| formula | symmetry | case | observed | functional | remark | result |
|---|---|---|---|---|---|---|
| SrMgMo₃O₈ | P6₃mc, no. 186 | - | - | r2SCAN+U | - | formation energy -2.2 eV per atom |
| CrNbO₄ | P4̄2₁m, no. 113 | - | - | HSE06, on the structure from r2SCAN+U, of the electrons alone, at long wavelengths | - | HSE06 refractive index 2.317; HSE06-calculated refractive-index anisotropy Δn 0.130 |
| TaMo₃O₈ | P1, no. 1 | - | - | DFT (r2SCAN) | the magnetic order is undecided | maximum local magnetic moment 0.30 μB; volume magnetization μ_0M 0.00 T; modulus of the electron spin polarization P(E_F) 0.00 % |
| TaNb₆Al | Pm3̄, no. 200 | (111) facet | - | DFT (r2SCAN) | - | γ_surf 2.5 J/m^2 |
| BiCuTe₂ | R3m, no. 160 | - | - | hybrid DFT (HSE06) | without spin-orbit coupling | calculated band gap E_g 0.8 eV |
| Be₂(NH₃)B₄N₄F₄ | R3, no. 146 | - | - | r2SCAN+rVV10 | - | calculated E_g (direct) 5.43 eV |
| Re₄Os₄Ge₁₃ | C2/c, no. 15 | - | - | DFT (r2SCAN) | - | density 12.63 g/cm^3; energy above the convex hull of competing phases 76 meV/atom; atomization energy per atom 5.35 eV per atom |
| Ca5Fe2N4 | P4/ncc | - | - | DFT (r2SCAN) | the magnetic order is undecided | total magnetic moment per atom 0.0 Bohr magnetons per atom |
| PtAg₃ | Pm3̄m, no. 221 | - | - | DFT (r2SCAN) | - | formation energy 0.0 eV per atom |
| CsK₂As | Fm3̄m, no. 225 | - | - | r2SCAN+rVV10 | - | total magnetic moment per atom 0.0 Bohr magnetons per atom |
| Sc₃Zr₃FeInBi | P6̄, no. 174 | - | - | DFT (PBEsol) | - | calculated band gap E_g 0.0 eV |
| BaSr₂O₂(O₂) | I4/mmm, no. 139 | - | - | G₀W₀@r2SCAN | - | G₀W₀ valence-band complexity factor 2.4; G0W0 hole effective mass along the lightest direction 1.12 m_0; assured G₀W₀ valence-band complexity factor 2.2; assured hole density-of-states effective mass (G0W0) 2.59 m_0 |
| osarsite (OsAsS) | - | - | - | r2SCAN+rVV10 | - | shear modulus G 131 GPa; Young's modulus (Y) 319 GPa |
| GeSi₄S₆ | F4̄3m, no. 216 | - | - | DFT (r2SCAN) | - | calculated band gap E_g 2.5 eV |
| In₅S₅Br | Pmn2₁, no. 31 | - | - | DD-r2SCANH with spin-orbit coupling | - | calculated band gap E_g 1.9 eV |
| AuGa2Te4 | R-3m | - | - | optB86b-vdW | - | calculated band gap E_g 0.0 eV |
| TeO₂ | I4₁md, no. 109 | - | TeO2 (P41212): formation enthalpy -77.3 kcal/mol (298 K) | hybrid DFT (HSE06) | - | formation energy -0.9 eV per atom |
| LaZn₁₂Al | Fm3̄c, no. 226 | spin-orbit: if heavy | - | DFT (r2SCAN) | - | r2SCAN square-wire resistivity ρ (w = 8 nm, T = 300 K, any SOC correction included) 52.7 micro-ohm cm |
| Ni₂FeF₆ | Pbcn, no. 60 | - | - | r2SCAN+U | - | volume 11 Å^3/atom |
| AlGePN4 | I212121 | - | - | DFT (r2SCAN) | - | density 4.32 g/cm^3; energy above the convex hull of competing phases -18 meV/atom; atomization energy per atom 4.99 eV per atom |
| ThZr3O8 | P-42m | - | - | G₀W₀@r2SCAN, with spin-orbit coupling where it matters, at 300 K | - | G0W0 hole density-of-states effective mass 3.02 m_0 |
| SrZn₂N₂ | P3̄m1, no. 164 | - | - | DFT (r2SCAN) | - | formation energy -0.4 eV per atom |
| rhombohedral BaTiO₃ | R3m, no. 160 | - | BaTiO3 (perovskite): refractive index 2.4 (optical); BaTiO3 (tetragonal, P4mm): size of the birefringence 0.055 (single crystal, 298 K, negative, n_c - n_a = -0.055) | r2SCANh, of the electrons alone, at long wavelengths | - | Δn 0.106; refractive index 2.223 |
| ZrGeO4 | I41/a | - | volume 10.41 Å³/atom (diffraction) | r2SCAN+rVV10 | - | volume 10 Å^3/atom |
| Y₂NF₂ | P3̄m1, no. 164 | - | - | r2SCAN+D4 | - | formation energy -3.1 eV per atom |
| Mo3C2 | R-3c | (01-12) surface | - | DFT (r2SCAN) | - | γ_surf 2.4 J/m^2 |
| trigonal Ti₂C | R3̄m, no. 166 | - | - | DFT (r2SCAN) | - | shear modulus G 69 GPa; Young's modulus (Y) 179 GPa |
| BeAlCrSe4 | Imma | (110) surface | - | DFT (PBEsol) | may be polar | γ_surf 0.6 J/m^2 |
| Cs₂CdGeTe₄ | Pca2₁, no. 29 | temperature: 300 | - | r2SCAN+rVV10 | - | 4-phonon to total scattering rate ratio for heat-carrying modes (phonon BTE, r2SCAN, 300 K) 21.6 %; MFP below which phonons contribute 50% of κ_lat at 300 K (r²SCAN, BTE) 8.3 nm |
| Lu₂Ge₃O₉ | P2₁3, no. 198 | compare: mixture | - | PBEsol against the same mixture relaxed again | - | formation energy with respect to competing phases (PBEsol) 91 meV/atom |
| Ti₂PoO₆ | C2/c, no. 15 | - | - | r2SCANh | - | calculated E_g (direct) 3.95 eV; calculated E_g (with SOC) 3.36 eV; density 6.46 g/cm^3; energy above the convex hull of competing phases 33 meV/atom |
| Cu7Be6 | R-3m | (10-17) surface | - | DFT (r2SCAN) | - | γ_surf 2.1 J/m^2 |